Calculated properties

compound; space group; case; experiment; theory; average volume per atom [Å3/atom]
Fe3Co3Zn2C2; P4mm; +2% biaxial strain in the (001) plane; -; PBEsol; 10.5
Ta3AlC4; Cmmm; -; -; PBE; 10.7
neodymium oxyselenide; P-3m1; under biaxial strain of -2% in the (0001) plane; unstrained Nd2O2Se (P-3m1): volume 19.12 Å³/atom (diffraction); PET-OMat-S (machine-learned potential); 19.3
α-HScO2; Pnma; -; -; MACE-MPA-0 (machine-learned potential); 10.0